Simulation summary

InLaSnY in F4̄3m was studied in DFT (PBEsol), where its volume equals 27.6 Å³ per atom. Within MACE-MPA-0 (machine-learned potential), L10 NiPd in P4/mmm is found to have a volume of 13.4 Å³ per atom. Sc₅Te in P4/mmm was studied in PET-OMat-S (machine-learned potential), where its volume equals 24.1 Å³ per atom. In₂O₃ in Pbcn (+1.5% uniaxial deformation along [010]) was studied in DFT (PBEsol), where its volume equals 12.4 Å³ per atom. When unstrained In2O3 (R-3c) is measured, the volume is 12.61 Å³/atom (diffraction).